At the DFT (r2SCAN) level, rhombohedral MnSiO3 in R-3 shows a volume of 9 Å³ per atom. Experimentally, MnSiO3 (P-1) has a volume of 11.50 Å³/atom (diffraction).
At the WC level, monoclinic CdHgSeTe in Pm shows a volume of 32 Å³ per atom.
At the hybrid DFT (HSE06) level, tetragonal CaGa2Se4 in P-42m shows a volume of 29 Å³ per atom. In the lab, CaGa2Se4 (Fddd) shows a volume of 25.00 Å³/atom (diffraction).
At the DFT (PBEsol) level, cubic Ba2TlTaO6 in Fm-3m shows a volume of 15 Å³ per atom.